DFT results

Q: What does DFT (PBE) give for platinum ditelluride (11-20) (P-3m1) (slab thickness = 8.1 Å)?
A: The work function is 4.9 eV.
In the lab, PtTe2 (1T, P-3m1) shows a work function of 4.65 eV (single crystal, (001) face, ultraviolet photoelectron spectroscopy).